Simulation summary

1. Heusler Ni2MnSb (space group Fm-3m): r2SCAN cell volume per atom 13.7 Å³/atom; vs measured: volume = 13.50 Å³/atom (diffraction)
2. TaNb12In3 (space group Pmmm): r2SCAN cell volume per atom 18.6 Å³/atom
3. TiPd2Al3 (space group P4/mmm): r2SCAN cell volume per atom 14.9 Å³/atom
4. ThSbSe (space group P4/nmm): r²SCAN+rVV10 cell volume per atom 26.7 Å³/atom